Computed values

rhombohedral MgS2Zn in R3m | r2SCAN | calculated band gap: 3.0 eV
orthorhombic Ca2O4Sn in Pbam | HISS | calculated band gap: 5.5 eV; vs measured: band gap = 5.05 eV
trigonal SeTeZn2 in P3m1 | RS-DDH | calculated band gap: 1.5 eV; vs measured: ZnSe0.5Te0.5 (alloy, F-43m): band gap = 2.12 eV
orthorhombic AsGaO4 in C2221 | r2SCAN | calculated band gap: 4.2 eV
monoclinic HgOSeY in C2, fixed HgBiOSe cell | HSE06 | calculated band gap: 2.3 eV
YRhC2 in C2 | r2SCAN | calculated band gap: 0.0 eV
orthorhombic In2S in Cmcm, (001) biaxial strain, ε∥ = -4.5%, ε⊥ = 0 | HSE06 | calculated band gap: 0.0 eV
orthorhombic AuSb2Sn in Cmmm, at 0.5 GPa | HSE06 | calculated band gap: 0.0 eV
Hf6N2O in P-31m, at 7.5 GPa | HSE06 | calculated band gap: 0.0 eV
tetragonal OSr2Te in P4/nmm | GW (G0W0 from HSE06) | calculated band gap: 3.5 eV
Mg2Zn2SnPbO8 in C2/m | HSE06 | calculated band gap: 3.0 eV
tetragonal C4Si3Zr in P-4m2 | evGW@r2SCAN | calculated band gap: 1.2 eV
Cu2HgPbS4 in I-42m, on the lattice of Cu2HgGeS4 | r2SCAN | calculated band gap: 0.0 eV
Cs2Mg2PBi in P4mm | PBEsol | calculated band gap: 0.8 eV
cubic AgPd4Sr in F-43m | HISS | calculated band gap: 0.0 eV
rhombohedral Cl6KNa2Y in R3 | AM05 | calculated band gap: 5.4 eV
Ta2GaSi in R3m | WC | calculated band gap: 0.0 eV
tetragonal Al4BaZn3 in P4/mmm | HSE06 | calculated band gap: 0.0 eV
ScVO4 in P2/c | HSE06 | calculated band gap: 3.5 eV; vs measured: ScVO4 (I41/amd): optical gap = 3.49 eV (77 K, lowest band of the luminescence excitation spectrum)
Sn2Ge3S2Se3 in R3m | B1WC | calculated band gap: 0.5 eV
monoclinic Ag3F7Si in Cm, +4.5% equibiaxial strain in (100) | WC | calculated band gap: 1.3 eV
cubic MnNiPtSc in F-43m | WC | calculated band gap: 0.0 eV
hexagonal C2GeSi in P-6m2, ε_[11-20] = +1%, uniaxial | HSE06+D3(BJ) | calculated band gap: 2.1 eV
w-AsB | HSE06 | calculated band gap: 1.8 eV; vs measured: AsB (cubic (zinc blende), F-43m): band gap = 1.82 eV (single crystal, 300 K, UV-visible absorption)
rhombohedral GeP in R3m | HSE06+D3(BJ) (remark: doubtful) | calculated band gap: 0.4 eV; vs measured: GeP (C2/m): band gap = 0.9 eV
rhombohedral C3Si5 in R3m | r2SCAN | calculated band gap: 0.0 eV
zinc blende SeZn in F-43m, ε_[001] = -1.5%, uniaxial | PBE0-1/3 | calculated band gap: 3.7 eV; vs measured: unstrained SeZn (F-43m): band gap = 2.58 eV (298 K, direct)
tetragonal Au4Sc3Ti in P4/mmm, fixed Sc3TiIr4 cell | HSE06 | calculated band gap: 0.0 eV
Na2AgCuTe2 in P-6m2 | mBJ | calculated band gap: 1.3 eV
orthorhombic AlAs4In3 in Amm2, fixed In3AlP4 cell | mTASK | calculated band gap: 1.9 eV
monoclinic Gd2O7Si2 in C2/m, +1.5% equibiaxial strain in (100) | PBEsol+U | calculated band gap: 4.5 eV
hexagonal N2Sc4SeSn in P-6m2, fixed Sc4SnC2Se cell | HISS | calculated band gap: 0.0 eV